First-principles data

KIrF6 (potassium hexafluoroiridate(V)) (R-3m), (11-20) surface plane, 3.8 Å thin film; r²SCAN+rVV10; surface energy 0.2 J/m²
Mg3N2 (magnesium nitride) (P6_3/mmc), (10-10) surface plane, 12.0 Å thin film; HSE12; calculated band gap 1.6 eV; vs lab value: bulk Mg3N2 (Ia-3): band gap = 2.8 eV
Ba2ScRuO6 (Fm-3m), Rb_Ba defect, 1 of 6 replaced; DFT-HSE06 (remark: not the ground state); substitution energy 5.2 eV
YLuO3 (R3c), (11-20) surface, 8.5 Å film; HSEsol; ionization energy 6.6 eV
BaIr4Ge6(001) slab (I-42m), 9.0 Å thin film; DFT-PBEsol; work function 4.2 eV
Sc6Se2S3(010) slab (C2/m), 11.0 Å thin film; r²SCAN+D3(BJ) (remark: doubtful: it includes the strain energy of another functional's geometry); surface energy 1.3 J/m²
ZrIr2Pd (P4/mmm), neutral Pd-on-Zr antisite, 32-atom cell, from the pure elements; DFT-HSE06 (remark: doubtful: it includes the strain energy of another functional's geometry); formation energy 5.0 eV
MgZnGa4O8 (C2/m), neutral O_i defect, 28-atom host supercell; DFT-r2SCAN; largest shift of a host atom 0.521 Å
pyrite-type iridium oxide, Br_O defect, 1 of 16 replaced; DFT-PBEsol; density of states within about 0.4 eV of the Fermi level 0.624 states/eV per atom
Au3Ag2 (I4/mmm), neutral Ag_i defect, 25-atom host supercell; r²SCAN+SOC; density of states within about 0.4 eV of the Fermi level 0.245 states/eV per atom
alpha-PbO2-type germania (Pbcn); HISS; hole mass (harmonic mean over directions) 1.035 m_e; shear modulus (Hill average) 162.6 GPa; Young's modulus (Hill average) 412.5 GPa; Poisson's ratio (Hill average) 0.268; longitudinal speed of sound in a polycrystal 8.886 km/s; transverse speed of sound in a polycrystal 5.000 km/s; vs lab value: GeO2 (amorphous): transverse speed of sound = 2.21 km/s (290 K); GeO2 (amorphous, glass): Young's modulus = 43.3 GPa; GeO2 (amorphous, vitreous): shear modulus = 18.1 GPa (298 K), Poisson's ratio = 0.19 (77 K); GeO2 (rutile, P42/mnm): longitudinal speed of sound = 8.56 km/s (298 K)
M-type gadolinium tantalate, Se_Ta defect, 1 of 4 replaced; DFT-PBEsol; lattice constant a 6.979 Å; lattice constant b 11.04 Å; lattice constant c 5.055 Å; mean distance from the doped site to its 4 nearest neighbours 1.827 Å; change in volume per atom 0.175 %
RuFeIr4 (Pmmm); DFT-PBEsol; magnetic moment 0.3 μB per atom
Ba2SrMg (P4mm); DFT-PBEsol; elastic constant C13 10.43 GPa; elastic constant C33 14.04 GPa; elastic constant C44 11.57 GPa; Poisson's ratio (Hill average) 0.248; longitudinal speed of sound in a polycrystal 2.530 km/s; transverse speed of sound in a polycrystal 1.464 km/s
MgY2Te4 (I41/amd), Bi substituting for Mg, 1 in 4; DFT-PBEsol; lattice constant a 8.868 Å; lattice constant c 12.39 Å; mean distance from the doped site to its 4 nearest neighbours 2.980 Å; change in volume per atom 1.998 %
Sr2CuFeO3S (P4/nmm), Y_Sr defect (9-fold site), with 25% yttrium; DFT-r2SCAN (remark: doubtful: two programs disagree under PBEsol); lattice constant c 15.31 Å
Nb4NiPdS8 (P-1); PET-OMat-S (machine-learned potential); transverse speed of sound in a polycrystal 2.724 km/s; elastic Debye temperature 351.4 K
Ti4TaAl5(110) slab (P4/mmm), 7.9 Å thin film; r²SCAN+SOC (remark: doubtful: it includes the strain energy of another functional's geometry); surface energy 1.9 J/m²
TiTa4Mn5 (P4/mmm), (110) surface, 8.5 Å film; DFT-PBEsol; magnetic moment 0.3 μB per atom
TiMo2NbTe7Se (Pm); optB88-vdW; density of states within about 0.4 eV of the Fermi level 0.668 states/eV per atom
Y2Cu2Ga (Cmmm), (110) surface, 11.6 Å film; DFT-r2SCAN; density of states within about 0.2 eV of the Fermi level 0.581 states/eV per atom
Ti3Ga5 (Pmmm), Ta substituting for Ti (next to 8 Ga and 4 Ti), 1 in 12; DFT-r2SCAN; density of states within about 0.4 eV of the Fermi level 0.436 states/eV per atom
ZrTiAu6 (C2/m), neutral Ti_Au defect (next to 8 Au, 2 Ti and 2 Zr), 32-atom host supercell; DFT-HSE06; density of states within about 0.4 eV of the Fermi level 0.536 states/eV per atom
MnNi5P (P4/mmm), neutral Ni_P defect, 28-atom supercell, elemental reference states; DFT-r2SCAN; formation energy 3.7 eV